DFT results

- (110)-oriented Ta₂Ba₂O₇ surface [C2/m, monoclinic], 18.6 Å film: HSE06 surface formation energy 0.4 J/m²
- (100)-oriented AlIn₂Sb₃ surface [Pmmn, orthorhombic], 7.5 Å film: SOGGA average DOS within approximately ±0.2 eV of the Fermi level 0.470 states/eV per atom
- Zn₄Mg₄S₇Se [Pm, monoclinic], N_S defect (site 5 of 7), 1 in 14: HSE06 theoretical largest E_g near the Fermi energy 3.247 eV, theoretical E_gap (HOMO-LUMO) 0.000 eV
- GaPd₁₂Mg₃ [P4/mmm, tetragonal], Cd_Pd defect (site 4 of 5), 1 in 24: PBEsol a-axis length 3.904 angstrom, unit-cell parameter c 15.64 angstrom, mean distance between the dopant and its 12 nearest neighbours 2.809 angstrom, per-atom volume change ΔV/V_0 0.908 %
- Ce₂MgSi₂ [P4/mbm, tetragonal], neutral V_Ce defect, 30-atom cell, from the pure elements: MACE-MPA-0 (machine-learned potential) formation enthalpy 2.8 eV
- Ca3Bi3As2PSeS2 [P1]: r2SCAN cell volume per atom 26 Å³/atom
- CuNiTi₄ [P4/mmm, tetragonal]: optPBE-vdW theoretical bandgap 0.0 eV
- Nb₂TiC₂ [C2/c, monoclinic], P_C defect, 1 in 12: r2SCAN substitution energy E_sub 1.2 eV
- Pd5BiSe2, In substituting for Bi in a sheet, 1 in 4: BEEF-vdW average DOS within approximately ±0.4 eV of the Fermi level 0.577 states/eV per atom
- In₂RhLa [Cmcm, orthorhombic]: r2SCAN cell volume per atom 23 Å³/atom [expt.: volume 22.85 Å³/atom (diffraction)]
- (001)-oriented Rh₂SrAs₂ surface [P2₁/c, monoclinic], 12.6 Å film: r2SCAN average DOS within approximately ±0.2 eV of the Fermi level 0.307 states/eV per atom
- Ti4As3 [I-43d], neutral As vacancy, 28-atom cell, As-rich: PBEsol formation enthalpy 3.0 eV
- Cu₂PtPd₂ [Pm, monoclinic]: PET-OMat-S (machine-learned potential) bulk modulus B 170 GPa
- In₄Ag [I4/mmm, tetragonal]: r2SCAN cell volume per atom 24 Å³/atom
- RbAuBr4 [P21/c], (001) surface, 13.1 Å film: mBEEF theoretical min. direct gap 1.899 eV
- AuCo₂Si₄ [R3̄m, rhombohedral], Cd_Au defect, 1 in 4: HSE06 (remark: doubtful: it includes the strain energy of another functional's geometry) substitution energy E_sub 0.2 eV
- PdRu₃Zr₂Si₃ [Amm2, orthorhombic]: PBEsol average DOS within approximately ±0.2 eV of the Fermi level 0.674 states/eV per atom
- beta-NbBiO₄, Ir_Nb defect (site 1 of 2), 1 in 4: HSE06 a-axis length 5.549 angstrom, unit-cell edge length b 7.685 angstrom, unit-cell parameter c 7.800 angstrom, mean distance between the dopant and its 6 nearest neighbours 1.953 angstrom, per-atom volume change ΔV/V_0 -2.032 %
- Bi₆AuPt [C2/m, monoclinic], neutral V_Pt defect, 32-atom cell: optB88-vdW average DOS within approximately ±0.4 eV of the Fermi level 0.473 states/eV per atom
- GaZn₇La₂ [P4̄m2, tetragonal], neutral V_Zn defect (site 5 of 5), 30-atom cell: r2SCAN average DOS within approximately ±0.4 eV of the Fermi level 0.568 states/eV per atom
- Zr3W3Al2C4 [P-3m1], Hf substituting for W (6-fold site), 1 in 12: HSE06 (remark: doubtful) substitution energy E_sub -2.4 eV
- CoMnTe₂ [P4̄m2, tetragonal], 2D slab, 3 layers: rVV10 (remark: doubtful: the cells may be in different spin or electronic states, so their differences needn't come from the stated change) max. atomic spin moment m_s 2.807 Bohr magnetons
- AlW₄Ta₅ [P4/mmm, tetragonal]: PBEsol lowest zone-center optical phonon frequency (negative if imaginary) 48.69 cm^-1
- HfSnK₂Se₄ [P2/m, monoclinic]: HSE06 theoretical largest E_g near the Fermi energy 0.564 eV, theoretical E_gap (HOMO-LUMO) 0.564 eV